DFT results

formula, space group, measured, theory, calculated lowest direct bandgap [eV]
RbAuI₂, C2/c, -, r2SCAN+rVV10, 2.09
spinel MgSc₂Se₄, -, "band gap = 2.3 eV (powder, optical absorption)", HSE, 2.03
CsLiMoO₄, I4̄, "CsLiMoO4 (F-43m): optical gap = 4.2 eV (single crystal, optical absorption edge)", r²SCAN, 5.00
BaTiS3, P63/mmc, "BaTiS3 (hexagonal, P63cm): band gap = 0.3 eV (approximate value)", HSE, 0.32
beta-B₂O₃, Cmc2₁, -, GGA-PBE, 8.60
CaMgCu₂As₂, R3̄m, -, HSE, 0.90
Hg₂B₂O₅, C2/c, -, r2SCAN+rVV10, 2.43
VClF₂, P4₂/mnm, -, r²SCAN, 0.48
Ni5V2O10, C2/m, -, HSE, 1.86
Yb₂Mg(BO₃)₂, R3̄m, -, HSE, 2.50
C₆H₂O₄Cl₂, P2₁/c, -, r2SCAN+D4, 1.17
KBe₄SbO₇, P6₃mc, -, r²SCAN, 4.37